r²SCAN with independent particles and HSE06's gap, where absorption reaches 1 per μm gives K2Cu2TiSe4 [P222] (gap: HSE06, wavelength: 589, thickness: 500) (remark: by direct transitions alone, 0.48 eV above the indirect gap) an optical absorption edge taken at α = 1 μm⁻¹ of 2.23 eV.
r2SCAN predicts that YCeB8 [Cmmm, orthorhombic] (remark: the magnetic order is undecided) has a maximum local magnetic moment of 0.21 μB, a magnetisation μ_0M of 0.00 T, a magnitude of the spin polarization at the Fermi level of 0.0 % and a magnetic energy difference ΔE = E_other − E_FM (lowest-energy other order) of -1 meV per magnetic atom.
PBEsol+U+V (each end's U and V by linear response) gives Li2MnSiO4 (lithium manganese orthosilicate) [I-4, tetragonal] (element: Li) a V_avg for 100% Li extraction from PBEsol+U+V of 4.26 V.
r²SCAN+rVV10 predicts that MoTe2 [R-3m] has a V/N of 26.0 Å³/atom. Measurements on MoTe2 (P63/mmc) find a volume of 24.96 Å³/atom (diffraction).
r²SCAN+U predicts that LiBaMnO3 [Immm] has an E_form of -2.16 eV atom⁻¹.
r²SCAN+rVV10 gives Fr2PdBr2Cl2 [Pmm2] an E_form of -1.48 eV atom⁻¹.
G₀W₀@HSE06 predicts that AlSi2P5 [P21, monoclinic] (start: HSE06) has a lowest direct QP gap from one-shot GW starting from HSE06 of 1.40 eV and an excess of the smallest direct quasiparticle bandgap over the fundamental one in one-shot GW from HSE06 of 1.03 eV.
r²SCAN+rVV10 gives IrTlSe3 [Cmcm, orthorhombic] a magnetization M of 0.00 Bohr magnetons per atom.
DD-r²SCANH with spin-orbit coupling predicts that Pb3O4 [P42/mbc] has a calculated E_gap of 2.59 eV. In the lab, it shows a band gap of 2.1 eV (powder, optical).
r²SCAN+U predicts that Co2KF6 [P21/m, monoclinic] has an E_form of -2.45 eV atom⁻¹.
r²SCAN+U gives BiFeO3 (BFO) [Pnma, orthorhombic] a modulus of rigidity of 48.6 GPa and a Young's modulus of 131 GPa.
r2SCAN predicts that GdHg2 [P6/mmm] has a maximum local magnetic moment of 7.32 μB, a magnetisation μ_0M of 1.22 T, a magnitude of the spin polarization at the Fermi level of 26 % and a magnetic energy difference ΔE = E_other − E_FM (lowest-energy other order) of 5 meV per magnetic atom.
r2SCAN predicts that MnTlCl4 [R-3, rhombohedral] has a calculated density of 4.11 g/cc, an energy relative to competing phases of 6 meV/atom and an E_coh of 3.06 eV atom⁻¹.
r²SCAN+rVV10 predicts that BiAg2LaTe4 [P2/m, monoclinic] has an E_form of -0.63 eV atom⁻¹.
r²SCAN+rVV10 fit to orders, mean field gives PtCo2S3 [P-4m2, tetragonal] a T_N^MF (total-energy mapping) of 584 K.
HSE06 gives CaGeO3 [R-3] a calculated minimum direct band gap of 6.20 eV, a calculated density of 4.62 g/cc and an energy relative to competing phases of 95 meV/atom. In experiments on CaGeO3 (perovskite, Pnma), the density is 5.17 g/cm³.
r2SCAN gives Hg12Te7 [Amm2, orthorhombic] a calculated E_gap of 0.00 eV.
r2SCAN gives CsTaF6 (cesium hexafluorotantalate(V)) [P42/mcm, tetragonal] an E_form of -3.52 eV atom⁻¹.
r²SCAN+U+rVV10 gives Co3Rb4I12 [R-3m, rhombohedral] (remark: the magnetic order is undecided) a maximum local magnetic moment of 2.59 μB, a magnetisation μ_0M of 0.00 T, a magnitude of the spin polarization at the Fermi level of 0.0 % and a magnetic energy difference ΔE = E_other − E_FM (lowest-energy other order) of 0.0 meV per magnetic atom.
r²SCAN+U gives MnSO3 (manganese(II) sulfite) [R-3, rhombohedral] an E_form of -1.69 eV atom⁻¹.
r²SCAN+rVV10 gives PbAgSF [Cmme, orthorhombic] a V/N of 19.4 Å³/atom.
r²SCAN+rVV10 predicts that Ta3C3SeCl [R-3m, rhombohedral] has a calculated E_gap of 0.00 eV.
r2SCAN gives ReBe3N4 [P-43m, cubic] a V/N of 8.9 Å³/atom.
r2SCAN gives Zn2IrLi [Fm-3m, cubic] a modulus of rigidity of 45 GPa and a Young's modulus of 121 GPa.
HSE06 gives Cu2CaO2 [I41/amd, tetragonal] a calculated E_gap of 2.68 eV.
r²SCAN+rVV10 gives Li3VO4 [Pmn21] a calculated minimum direct band gap of 4.51 eV. When it is measured, the optical gap is 3.87 eV (single crystal, UV-visible transmission edge).
PBE predicts that Li4OI2 [I4/mmm, tetragonal] has a calculated density of 3.49 g/cc, an energy relative to competing phases of 27 meV/atom and an E_coh of 3.21 eV atom⁻¹.
HSE06 predicts that Li2WO4 (lithium tungsten oxide) [Fmm2, orthorhombic] has a magnetization M of 0.00 Bohr magnetons per atom.
the RPA on the volume (on PBEsol's orbitals) predicts that NaN3 (sodium azide) [R-3m, rhombohedral] has a V_RPA of 14.38 Å³/atom.
PBE predicts that Lu(CN2)Cl [Cmmm] has a calculated density of 4.23 g/cc, an energy relative to competing phases of 35 meV/atom and an E_coh of 5.94 eV atom⁻¹.
PBE gives Mo2TaB3 [Cmcm, orthorhombic] a calculated density of 10.47 g/cc, an energy relative to competing phases of 2 meV/atom, an E_coh of 7.20 eV atom⁻¹ and an electronic DOS g(E_F) of 0.35 per eV per atom.
r2SCAN predicts that Pt3Re [R-3m, rhombohedral] has a calculated E_gap of 0.00 eV.